Computed values

PBE run on trigonal Cd₃HgZn₂S₆ (P3m1, No. 156) finished: harmonic average of the effective mass of holes over crystal directions = 0.362 m₀
AM05 run on hexagonal beryllium (P6₃/mmc, No. 194), +1.6% biaxial strain in the (0001) plane (remark: doubtful) finished: strain energy E_s = 4.500 meV atom⁻¹
SevenNet-0 (machine-learned potential) run on ScGaN2 (P3m1) finished: ΔE_f = -1.04 eV atom⁻¹
PET-OMAD-S (machine-learned potential) run on otavite (cadmium(II) carbonate), -1.5% biaxial strain in the (10-10) plane finished: strain energy E_s = 2.164 meV atom⁻¹, average in-plane normal stress (+ tensile, − compressive) = -2.018 GPa
PBE run on Pb5STe4 (I4/mmm) finished: calculated smallest direct gap = 0.351 eV
PBEsol run on low quartz (silicon(IV) oxide), +2% uniaxial strain along [0001] (remark: without LO-TO splitting) finished: highest phonon wavenumber at q = 0 (without LO–TO splitting) = 1146 cm^-1; vs expt.: unstrained SiO2 (P3221): highest zone-centre phonon = 1157 cm⁻¹ (1.5 K, infrared reflectivity fit)
PBEsol run on orthorhombic TaTi₃Si₄ (Pmmm, No. 47), +2% uniaxial strain along [001] finished: calculated E_g = 0.00 eV
PBEsol run on Mg6SiSnGe (Imm2) (remark: doubtful: the gap is so narrow that the bands may be crossed or inverted) finished: calculated smallest direct gap = 0.216 eV
LDA run on Ba2F2ClI (P4mm), +1% uniaxial strain along [110] finished: strain energy E_s = 0.450 meV atom⁻¹, uniaxial stress σ (positive in tension) = 0.587 GPa
BLYP run on spinel cobalt rhodium oxide finished: magnetic moment per atom = 0.00 μB per atom
r2SCAN run on trigonal Ge₁₁C (P3m1, No. 156) finished: cell volume per atom = 21.1 Å³ per atom
PBE run on CrNb3S6 (P6322), spins ferromagnetic finished: magnetic moment per atom = 0.30 μB per atom; vs expt.: CrNb3S6 (sqrt3 x sqrt3 Cr-intercalated 2H-NbS2, P6322): saturation moment per atom = 0.268 μB (single crystal, 2 K, M(H) magnetometry)
r2SCAN run on trigonal CSi₂ (P-3m1, No. 164) finished: calculated E_g = 0.00 eV
PBEsol run on CdSnO3 (C2/m), -1.6% biaxial strain in the (100) plane finished: m_e* = 0.18 m₀
mBJ run on monoclinic MgCdZn₂O₄ (Pm, No. 6) finished: calculated smallest direct gap = 2.474 eV
r2SCAN+D3(BJ) run on InGaSSe (Cm) finished: harmonic average of the effective mass of holes over crystal directions = 0.350 m₀
r2SCAN run on monoclinic Sr₄AlVO₈ (C2/m, No. 12) finished: ΔE_f = -3.10 eV atom⁻¹
PBE run on trigonal CdMnTe₂ (P3m1, No. 156), on the lattice of CdZnTe2 finished: magnetic moment per atom = 1.25 μB per atom
rSCAN run on cubic ZrOSe (F-43m, No. 216) finished: ΔE_f = -1.68 eV atom⁻¹
PET-OMAD-S (machine-learned potential) run on orthorhombic PbSi₃C₄ (Amm2, No. 38), Imm2 order finished: relative energy vs. Amm2 ordering = 0.654 meV atom⁻¹
HSEsol run on wurtzite SiGe finished: calculated smallest direct gap = 1.068 eV
rev-vdW-DF2 run on beta-silicon(IV) bromide, +1.5% uniaxial strain along [001] finished: m_e* = 0.61 m₀
PBE run on lonsdaleite (C) (P63/mmc) (remark: without LO-TO splitting) finished: highest phonon wavenumber at q = 0 (without LO–TO splitting) = 1297 cm^-1; vs expt.: C (diamond, Fd-3m): highest zone-centre phonon = 1332 cm⁻¹ (single crystal, T2g, Raman)
MACE-MPA-0 (machine-learned potential) run on BaSrRu2O6 (Pmma), Pmma order with 67% unlike pairs finished: cell volume per atom = 13.0 Å³ per atom